Calculated properties

DD-RSH-CAM predicts that BeB₂C₂ (Pmmn, orthorhombic) (atoms: as cut) has a calculated fundamental gap at the DD-RSH-CAM level of 1.27 eV.
DD-RSH-CAM gives K2HgO2 (I4/mmm) a calculated fundamental gap at the DD-RSH-CAM level of 5.32 eV.
DD-RSH-CAM gives α-bismuth orthotantalate a calculated fundamental gap at the DD-RSH-CAM level of 5.22 eV. Experiment gives BiTaO4 (phase not stated) a band gap of 2.6 eV.
DD-RSH-CAM predicts that BaS3 (P-421m) has a calculated fundamental gap at the DD-RSH-CAM level of 2.98 eV. Experiment gives BaS3 (P-421m) an optical gap of 2.6 eV (give or take 0.1, at room temperature, from a Tauc plot of transmittance, on a polycrystalline film).
DD-RSH-CAM predicts that rhombohedral AlBiO₃ has a calculated fundamental gap at the DD-RSH-CAM level of 4.62 eV.
DD-RSH-CAM predicts that CaAlO₄B (Ccc2, orthorhombic) has a calculated fundamental gap at the DD-RSH-CAM level of 9.27 eV.